Computed values

thallium pyrovanadate (space group P-3m1) by r2SCAN => volume 18.3 Å³/atom; vs experimental value: volume 18.17 Å³/atom (293 K, diffraction)
LiMo2N5Sc2 (space group P63/mmc), no spin by r2SCAN => volume 10.3 Å³/atom
InTe6Th2 (space group Immm) by r²SCAN+rVV10 => volume 35.3 Å³/atom
Fe2GeMn2 (space group Cmcm) by r2SCAN => volume 12.7 Å³/atom
ClCsF2Ni (space group Ama2) by r²SCAN+U+rVV10 => volume 21.0 Å³/atom
CuLiTe (space group P4/nmm) by r2SCAN => volume 19.1 Å³/atom
ReFeSi (space group Cmcm) by r2SCAN => volume 11.8 Å³/atom
F6MnSc (space group C2/m) by r²SCAN+U => volume 18.8 Å³/atom